mTASK run on AgFeCl3I (P1) finished: magnetic moment = 0.83 μB/atom
DFT-PBEsol run on LuHfMnNi2 (Pmmn), 2 + 2 superlattice finished: magnetic moment = 0.59 μB/atom
DFT-r2SCAN run on tetragonal Ni2MnNb (I4/mmm) finished: magnetic moment = 0.70 μB/atom
MS-PBEl run on inverse Heusler GaCoFe2 finished: magnetic moment = 1.45 μB/atom [experimental value: GaCoFe2 (L2_1, Fm-3m): saturation moment per atom = 1.27 μB]
DFT (LDA) run on orthorhombic RhCoTiSi (Cmme), superlattice, 1/1 stacking finished: magnetic moment = 0.00 μB/atom
TASK run on trigonal InFe2 (P-3m1) finished: magnetic moment = 1.77 μB/atom
DFT-HSE06 run on cubic Cu2Nb (Fd-3m) (remark: doubtful) finished: magnetic moment = 0.50 μB/atom
DFT-r2SCAN run on tetragonal Ni3Pt2Pd2Mn (I4mm), superlattice, 1/1 stacking finished: magnetic moment = 0.96 μB/atom
DFT-PBEsol run on tetragonal AgFeY2 (P4/mmm) finished: magnetic moment = 0.00 μB/atom
LAK run on Cr2Co2SiGe (P-6m2), 3 + 3 superlattice finished: magnetic moment = 1.07 μB/atom
DFT-PBEsol run on orthorhombic NiCoSi2 (Pmm2), superlattice, 3/3 stacking finished: magnetic moment = 0.08 μB/atom
DFT-r2SCAN run on trigonal SnGaCr2V2C2 (P-3m1), superlattice, 2/2 stacking finished: magnetic moment = 0.57 μB/atom
DFT-r2SCAN run on MnCoSi (Pnma) finished: magnetic moment = 1.32 μB/atom
DFT-HSE06 run on Au2MnRhS4 (P2), 1 + 1 superlattice (remark: doubtful: the cell isn't fully relaxed) finished: magnetic moment = 0.50 μB/atom
r2SCAN+rVV10 run on monoclinic MnWO4 (manganese tungstate) (P2/c) (remark: not the ground state) finished: magnetic moment = 0.83 μB/atom
OFR2 run on trigonal Ni3PdCo2 (P3m1) finished: magnetic moment = 0.97 μB/atom
DFT-r2SCAN run on orthorhombic CuSrBaO3 (Pmmm), superlattice, 1/1 stacking (remark: doubtful) finished: magnetic moment = 0.04 μB/atom
optB88-vdW run on cubic GaCoMnTi (F-43m) finished: magnetic moment = 0.23 μB/atom
DFT-PBEsol run on tetragonal Al3Rh2Mo (P4/mmm) finished: magnetic moment = 0.06 μB/atom
DFT-PBEsol run on hexagonal GaMn2Zr2GeC2 (P-6m2), superlattice, 1/1 stacking finished: magnetic moment = 0.32 μB/atom
SCAN run on TiNbCu4Al2 (P4/mmm), 1 + 1 superlattice finished: magnetic moment = 0.11 μB/atom
HSEsol run on HfTiI5Br (Amm2), 2 + 2 superlattice (remark: doubtful) finished: magnetic moment = 0.12 μB/atom
PBEsol+SOC run on cubic InNiCoMg (F-43m) finished: magnetic moment = 0.07 μB/atom
PBEsol+SOC run on Ni6MnBi (Fm-3m), 1 + 1 superlattice finished: magnetic moment = 0.59 μB/atom
DFT-PBEsol run on Fe3CuBi2Sb2Te4 (P1), 2 + 2 superlattice (remark: not the ground state) finished: magnetic moment = 0.61 μB/atom
DFT-r2SCAN run on half-Heusler PdTmSb finished: magnetic moment = 0.57 μB/atom
DFT-PBEsol run on TiNbFe3Pt3 (Pmmm), 2 + 2 superlattice finished: magnetic moment = 0.58 μB/atom
DFT-r2SCAN run on cubic Fe3Si (triiron silicide) (Pm-3n) finished: magnetic moment = 1.91 μB/atom [experimental value: Fe3Si (Fm-3m): net moment = 1.2 μB/atom (roughly)]
MS-B86bl run on orthorhombic Pt4RhCo (Cmmm), superlattice, 1/1 stacking finished: magnetic moment = 0.57 μB/atom
DFT-PBEsol run on monoclinic Al2Ni3Co (Cm) finished: magnetic moment = 0.17 μB/atom
PBEsol+SOC run on orthorhombic UCaSi4 (Pmma), superlattice, 2/2 stacking (remark: not the ground state) finished: magnetic moment = 0.18 μB/atom
PBEsol+SOC run on monoclinic CrTiLiNaSe4 (P2), superlattice, 2/2 stacking finished: magnetic moment = 0.50 μB/atom